Calculated properties

Formula; Symmetry; Method; Remark; Result; lab value
CrAl; Pm-3m; r2SCAN; -; magnetic moment 0.00 μB per atom; -
PuZn2Al2; I4/mmm; PBE; -; "largest atomic moment 5.13 μB; magnetisation 0.00 T; size of the spin polarisation at Fermi level 0.0 %; lead of parallel spins over the best other order -12 meV per magnetic atom"; -
Ni5F12; C2/m; r²SCAN+U; the magnetic order is undecided; magnetic moment 0.00 μB per atom; -
Be3Mn3S2O12; Ia-3d; r²SCAN+U; -; formation energy -1.87 eV per atom; -
CuAl2PN4; I-4; r2SCAN; -; calculated band gap 2.42 eV; -
plumbous fluoride; P-62m; r²SCAN+rVV10; -; volume 15.3 Å³ per atom; PbF2 (Fm-3m): volume 17.46 Å³/atom (diffraction)
RbKPbO3; C2/c; r2SCAN; -; formation energy -1.37 eV per atom; -
PbFe2Te4; C2/m; r²SCAN+rVV10; -; "largest atomic moment 3.11 μB; magnetisation 0.00 T; lead of parallel spins over the best other order -140 meV per magnetic atom"; -
ZrCoAs; Pnma; r2SCAN; the magnetic order is undecided; "largest atomic moment 0.39 μB; magnetisation 0.00 T; size of the spin polarisation at Fermi level 0.0 %; lead of parallel spins over the best other order -2 meV per magnetic atom"; -
Cu2Si2S5; C2; HSEsol; -; magnetic moment 0.00 μB per atom; -
Mo5As4; I4/m; PBE; -; "density 8.40 g/cm³; energy above competing phases -81 meV/atom; cohesive energy 5.11 eV/atom; states at Fermi level 0.47 per eV per atom"; -
TiV; Fd-3m; PBE; -; "largest atomic moment 0.78 μB; magnetisation 0.00 T; size of the spin polarisation at Fermi level 0.0 %; lead of parallel spins over the best other order -11 meV per magnetic atom"; -
RbSb2O3Br; R3m; r²SCAN+rVV10; -; formation energy -1.57 eV per atom; -
Sc3US4; R-3m; r²SCAN+rVV10; the magnetic order is undecided; magnetic moment 0.34 μB per atom; -
NaAg2TaO4; P2/c; r2SCAN; -; calculated band gap 2.16 eV; -
Ta3VC4; I4/mmm; r2SCAN; -; magnetic moment 0.00 μB per atom; -